tetragonal SrPd2Ge2 (space group I4/mmm, No. 139) by DFT-r2SCAN → calculated VBM–CBM gap 0.00 eV [experimental value: band gap 0 eV (a metal, no gap)]